{"formula": "Pb3SnO6", "sg": "R-3", "case": "pressure: 1.5 GPa", "xc": "r²SCAN", "calculated energy band gap [eV]": 1.20}
{"formula": "SnGeSiO6", "sg": "P312", "case": "-3% biaxial strain in the (0001) plane", "xc": "HSE", "calculated energy band gap [eV]": 4.82}
{"formula": "calcium hexafluorotitanate (CaTiF6)", "sg": "Fm-3m", "xc": "TPSSh", "calculated energy band gap [eV]": 6.19}
{"formula": "MgZnAl", "sg": "Imma", "xc": "HSE", "calculated energy band gap [eV]": 0.00}
{"formula": "In4PAs2Sb", "sg": "Pmm2", "xc": "r²SCAN", "calculated energy band gap [eV]": 0.00}
{"formula": "GaAlBiSb", "sg": "Cc", "xc": "HSE", "calculated energy band gap [eV]": 0.43}
{"formula": "BaCuZn2", "sg": "R3m", "xc": "HISS", "calculated energy band gap [eV]": 0.00}
{"formula": "WRu", "sg": "Pm-3m", "case": "same cell size and shape as TiRu", "xc": "GGA-PBEsol", "calculated energy band gap [eV]": 0.00, "expt.": "unstrained WRu (phase not stated): band gap = 0 eV (a metal, no gap)"}
{"formula": "anorpiment (As2S3)", "sg": "P-1", "xc": "HSE06+D3(BJ)", "calculated energy band gap [eV]": 2.56, "expt.": "As2S3 (monoclinic alpha (orpiment), P21/c): band gap = 2.7 eV (optical absorption)"}
{"formula": "Cr3Pd2", "sg": "Fmmm", "xc": "rMS-RPBEl", "calculated energy band gap [eV]": 0.00}
{"formula": "AgCuGa2SeSTe2", "sg": "P1", "xc": "HSE", "calculated energy band gap [eV]": 1.29}
{"formula": "Co9CuPd2", "sg": "Immm", "xc": "HSE", "remark": "doubtful: the cell isn't fully relaxed", "calculated energy band gap [eV]": 0.00}
{"formula": "GaAlN2", "sg": "R-3m", "case": "pressure: 1.5 GPa", "xc": "HSE", "calculated energy band gap [eV]": 3.80}
{"formula": "LaYIr2B2N2", "sg": "P4mm", "xc": "GGA-PBEsol", "calculated energy band gap [eV]": 0.00}
{"formula": "AgZnAlS3", "sg": "Cm", "xc": "GGA-PBEsol", "calculated energy band gap [eV]": 1.28}
{"formula": "CsAlSe2", "sg": "Ama2", "xc": "vdW-DF-cx", "calculated energy band gap [eV]": 2.70}
{"formula": "cubic calcium metasilicate perovskite", "xc": "HSE", "calculated energy band gap [eV]": 5.82}
{"formula": "Lu3YO6", "sg": "P3m1", "xc": "DD-r²SCANH", "calculated energy band gap [eV]": 6.74}
{"formula": "RbP3", "sg": "I4/mcm", "xc": "DFT-LDA", "calculated energy band gap [eV]": 0.88}
{"formula": "NaLiSnO3", "sg": "C2", "xc": "HSE", "calculated energy band gap [eV]": 3.94}
{"formula": "Ti3ZnN", "sg": "P63/mmc", "xc": "HSE", "calculated energy band gap [eV]": 0.00}
{"formula": "kesterite Cu2HgSnS4", "xc": "HSE", "calculated energy band gap [eV]": 0.62, "expt.": "Cu2HgSnS4 (I-42m): band gap = 0.83 eV (powder, UV/Vis/NIR diffuse reflectance)"}
{"formula": "HfNbMo3", "sg": "R3m", "case": "same cell size and shape as TaNbMo3", "xc": "OFR2", "calculated energy band gap [eV]": 0.00}
{"formula": "MgScCu4", "sg": "F-43m", "case": "uniaxial strain ε = +1% along [111]", "xc": "LAK", "calculated energy band gap [eV]": 0.00}
{"formula": "CuSnO2", "sg": "P63/mmc", "xc": "HSE", "calculated energy band gap [eV]": 0.00}
{"formula": "TiTa2W", "sg": "Immm", "xc": "r²SCAN+SOC", "calculated energy band gap [eV]": 0.00}
{"formula": "Cd3Mn3Se4Te2", "sg": "P3m1", "xc": "DFT-LDA", "remark": "not the ground state", "calculated energy band gap [eV]": 0.00}
{"formula": "Y2Sb", "sg": "P4/nmm", "xc": "HISS", "calculated energy band gap [eV]": 0.00}
{"formula": "TiNbMoRu", "sg": "F-43m", "xc": "HSE", "calculated energy band gap [eV]": 0.00}
{"formula": "Sc2Se2Te", "sg": "Immm", "case": "pressure: 1 GPa", "xc": "HSE", "calculated energy band gap [eV]": 1.36}
{"formula": "NbPtGa", "sg": "F-43m", "xc": "HSE", "calculated energy band gap [eV]": 1.09}
{"formula": "MgCd3SSe3", "sg": "R3m", "case": "+2% (0001) biaxial strain", "xc": "HSE", "calculated energy band gap [eV]": 1.83}